First-principles data

- Ga₁₀Si₂O₁₉ (Cmc2₁): HSE06 computed minimum direct band gap 4.16 eV, computed band gap with SOC 4.11 eV, crystal density 4.77 g cm⁻³, energy above the convex hull of competing phases 74 meV atom⁻¹
- zincblende beryllium polonide (F-43m): HSE06 computed minimum direct band gap 2.53 eV, computed band gap with SOC 1.37 eV
- monoclinic TaBiBa₂O₆: HSE06 computed minimum direct band gap 3.60 eV; vs expt.: TaBiBa2O6 (R-3): band gap = 3.2 eV (film, 40 nm, optical absorption)
- TaThN₃ (Pnma): HSE06 computed minimum direct band gap 1.53 eV
- CdCaSiSe₄ (Ama2): HSE06 computed minimum direct band gap 2.80 eV, computed band gap with SOC 2.76 eV
- NbPrSrBaO₆ (P-1): HSE06 (remark: 4f levels left out) computed minimum direct band gap 4.75 eV, computed band gap with SOC 4.66 eV
- Sr₂SeS (R-3m): HSE06 computed minimum direct band gap 3.73 eV, computed band gap with SOC 3.05 eV
- CrScZnS₄ (Imma): HSE06 computed minimum direct band gap 2.03 eV